DFT results

## Fe4IrNiSi2 (P-4m2)
LDA results
net magnetization: 1.03 μB/atom

## Pd8Cu3 (C2/m)
SevenNet-0 (machine-learned potential) results
remark: without LO-TO splitting
highest phonon wavenumber at q = 0 (without LO–TO splitting): 186 cm⁻¹

## Co3Al2Se6 (R3)
PBEsol results
calculated bandgap energy: 0.00 eV

## Mg2Sc2Au (I4/mmm)
HSE06 results
remark: doubtful: it includes the strain energy of another functional's geometry
formation energy: -0.36 eV per atom

## Co4AgCu (Amm2)
vdW-DF-C09 results
density of electronic states g(E) within roughly 0.2 eV on either side of the Fermi level: 1.068 states/eV per atom
electron spin polarization in an energy window around E_F: -70.49 %
maximum local spin moment: 1.688 μB

## TaW3Se8 (P-6m2), (0001) in-plane biaxial strain of -0.8%
r2SCAN results
calculated bandgap energy: 0.00 eV

## C6H14O5 (C2), at 3 GPa
HSE06+D3(BJ) results
volume per atom: 6.8 Å³/atom
experimental value: C6H14O5 (C2) at ambient pressure: volume = 7.92 Å³/atom (296 K, diffraction)

## MgAg2SiS2TeSe (Cc)
r2SCAN results
density ρ: 4.261 g cm⁻³
nearest-neighbor distance averaged over all atoms: 2.301 Å
length of lattice vector a: 10.70 Å
lattice constant b: 8.523 Å
unit-cell edge length c: 9.218 Å
conventional unit cell angle β: 92.37 degrees

## KNbO3 (Pm-3m), +0.5% uniaxial deformation along [001]
PBEsol results
volume per atom: 12.6 Å³/atom
experimental value: unstrained KNbO3 (P4mm): volume = 12.98 Å³/atom (diffraction)

## PdCoNi4 (Pmmm)
GAM results
net magnetization: 0.84 μB/atom

## PtCu3 (Pmm2), -1% uniaxial deformation along [010]
PBEsol results
density of electronic states g(E) within roughly 0.2 eV on either side of the Fermi level: 0.351 states/eV per atom
average Fermi velocity: 6.085 10⁵ m/s
strain energy per atom: 0.999 meV/atom
uniaxial tensile stress (negative in compression): -2.508 GPa

## LaRuZn (P-62m)
PBEsol results
density of electronic states g(E) within roughly 0.2 eV on either side of the Fermi level: 0.567 states/eV per atom

## HfRhP (Pnma)
PBEsol results
density of electronic states g(E) within roughly 0.4 eV on either side of the Fermi level: 0.225 states/eV per atom
VRH shear modulus G: 115.6 GPa
VRH Young's modulus: 296.5 GPa
Voigt-Reuss-Hill Poisson ratio ν_VRH: 0.282
polycrystalline longitudinal sound velocity: 5.688 km/s
S-wave velocity of the polycrystalline material: 3.133 km/s

## simple hexagonal Ge
GFN1-xTB (tight binding) results
volume per atom: 19.0 Å³/atom
experimental value: Ge (Fd-3m): volume = 22.64 Å³/atom (298 K, diffraction)

## Pd5ZnBi (P4/mmm)
r2SCAN results
formation energy: -0.30 eV per atom

## CH7Ga3O (P-1), -3.6% biaxial strain in the (010) plane
TASK results
hole eff. mass (directional harmonic avg.): 1.115 m_e

## ScAl6GaN8 (P3m1), +3.6% uniaxial deformation along [0001]
rSCAN results
median of the optical transition energies: 8.523 eV
strain energy per atom: 14.11 meV/atom
uniaxial tensile stress (negative in compression): 11.86 GPa

## Cd2TaN3 (C2/m), +1.6% uniaxial deformation along [100]
HSE06 results
d_max from N to its first coordination shell: 2.475 Å
⟨ε_⊥⟩: -0.471 %

## FeCoAl4O8 (F-43m), in the CdCoAl4O8 lattice
HLE17 results
density of electronic states g(E) within roughly 0.4 eV on either side of the Fermi level: 0.205 states/eV per atom
electron spin polarization in an energy window around E_F: -100 %
maximum local spin moment: 3.605 μB

## Ga5AlN3As3 (P3m1), (0001) in-plane biaxial strain of -1.2%
PET-MAD-S 1.6 (machine-learned potential) results
strain energy per atom: 2.935 meV/atom
half-trace of the in-plane stress tensor (compression negative): -2.421 GPa

## CdCoF5 (Immm)
HSE06 results
formation energy: -2.28 eV per atom

## In2SnS (I-42d), +3% biaxial strain in the (001) plane
WC results
calculated bandgap energy: 0.00 eV

## Cu2MoO4 (Fd-3m)
LDA results
calculated bandgap energy: 1.23 eV

## C6H6In2F2O4 (P-1), at 1 GPa
HSE06+D3 results
calculated bandgap energy: 4.38 eV

## Ba2Sc2O5 (P4/mmm)
SevenNet-0 (machine-learned potential) results
volume per atom: 16.2 Å³/atom

## PdAuSn6 (R-3)
SOGGA results
density of electronic states g(E) within roughly 0.2 eV on either side of the Fermi level: 0.415 states/eV per atom

## Ge2N2O (Imm2)
LDA results
hole eff. mass (directional harmonic avg.): 1.397 m_e

## TaCoNiGa (P-42m)
PET-OMat-S (machine-learned potential) results
formation energy: -0.32 eV per atom

## MgGe2ZnO4 (Pmm2)
rev-vdW-DF2 results
remark: doubtful: the gap is so narrow that the bands may be crossed or inverted
calculated bandgap energy: 0.03 eV

## KMg2F5 (Immm)
r2SCAN results
average electron effective mass: 0.53 m_e

## K2AgRhCl6 (Fm-3m)
LDA results
remark: doubtful: it includes the strain energy of another functional's geometry
formation energy: -1.40 eV per atom

## Ir4BSi (C2/m)
MACE-MPA-0 (machine-learned potential) results
remark: without LO-TO splitting
highest phonon wavenumber at q = 0 (without LO–TO splitting): 524 cm⁻¹